CaRu₂O₆ (P3̄1m, trigonal) by HSE → electronic permittivity 6.75, refractive index 2.60, birefringence 0.992, reflectance below the gap 0.197, electronic polarisability 17.8 Å³ per formula unit
MgCdSe₂ (R3m, rhombohedral) by r2SCAN and r2SCAN+rVV10 → electronic permittivity 5.21, ionic permittivity 2.79, refractive index 2.28, birefringence 0.018, reflectance below the gap 0.153, electronic polarisability 15.2 Å³ per formula unit
K2GeSe3 (P-1) by r2SCAN and r2SCAN+rVV10 → electronic permittivity 4.17, ionic permittivity 3.28, refractive index 2.04, birefringence 0.144, reflectance below the gap 0.117, electronic polarisability 22.6 Å³ per formula unit
AgZnNiF6 (C2/c) by HSE → electronic permittivity 2.89, refractive index 1.70, birefringence 0.122, reflectance below the gap 0.067, electronic polarisability 10.4 Å³ per formula unit
Ba₃OS₂ (P3̄m1, trigonal) by HSE → electronic permittivity 4.24, refractive index 2.06, birefringence 0.012, reflectance below the gap 0.120, electronic polarisability 21.0 Å³ per formula unit
TlNbOBr4 (C2) by r2SCAN and r2SCAN+rVV10 → electronic permittivity 5.22, ionic permittivity 8.59, refractive index 2.28, birefringence 0.344, reflectance below the gap 0.153, electronic polarisability 26.4 Å³ per formula unit
lead metaniobate (R3, rhombohedral) by HSE → electronic permittivity 5.08, refractive index 2.25, birefringence 0.009, reflectance below the gap 0.149, electronic polarisability 17.0 Å³ per formula unit [expt.: PbNb2O6 (changbaiite, R3m): refractive index = 2.485 (at 589 nm, in the basal plane)]
Rb₃In(IO₃)₆ (P1̄, triclinic) by HSE → electronic permittivity 3.29, refractive index 1.81, birefringence 0.083, reflectance below the gap 0.083, electronic polarisability 50.6 Å³ per formula unit
inverse spinel magnesium gallate (Imma, orthorhombic) by HSE → electronic permittivity 3.44, refractive index 1.85, birefringence 0.003, reflectance below the gap 0.090, electronic polarisability 7.57 Å³ per formula unit [expt.: MgGa2O4 (spinel, Fd-3m): refractive index = 1.869 (single crystal, at 800 nm, ellipsometry)]
MnAl2Sb2(PO4)6 (R-3) by r2SCAN+U and HSE06 → electronic permittivity 2.69, ionic permittivity 4.59, refractive index 1.64, birefringence 0.019, reflectance below the gap 0.059, electronic polarisability 36.5 Å³ per formula unit
MgCdTe₂ (Pm, monoclinic) by r2SCAN and r2SCAN+rVV10 → electronic permittivity 5.92, ionic permittivity 2.33, refractive index 2.43, birefringence 0.146, reflectance below the gap 0.174, electronic polarisability 20.3 Å³ per formula unit
murdochite-type Ni6MnO8 (Fm-3m) by HSE → electronic permittivity 5.00, refractive index 2.24, birefringence 0.000, reflectance below the gap 0.146, electronic polarisability 19.7 Å³ per formula unit
La7ScAl8O24 (Pm-3m) by HSE → electronic permittivity 4.32, refractive index 2.08, birefringence 0.000, reflectance below the gap 0.123, electronic polarisability 53.6 Å³ per formula unit
Ni15Ti4O24 (P-3m1) by HSE → electronic permittivity 4.88, refractive index 2.21, birefringence 0.005, reflectance below the gap 0.142, electronic polarisability 58.4 Å³ per formula unit
X2 phase yttrium orthosilicate by HSE → electronic permittivity 3.16, refractive index 1.78, birefringence 0.023, reflectance below the gap 0.079, electronic polarisability 10.7 Å³ per formula unit [expt.: electronic permittivity = 3.12 (middle principal value, infrared generalized ellipsometry), refractive index = 1.785 (single crystal, at 633 nm, printed as n_xy)]
tetragonal BiCoO3 (P4mm) by HSE → electronic permittivity 5.84, refractive index 2.42, birefringence 0.065, reflectance below the gap 0.172, electronic polarisability 9.73 Å³ per formula unit